| formula | space group | method | remark | result | experiment |
|---|---|---|---|---|---|
| trigonal LaScO3 | P3m1 | PBEsol | - | hole mass (harmonic mean over directions) 2.012 m_e | - |
| orthorhombic LiFePO4 | Pnma | PBE0 | not the ground state | net moment 0.57 μB/atom | saturation moment per atom = 0.6286 μB (orthorhombic olivine, single crystal, in a saturating field, 5 K, pulsed-field magnetization) |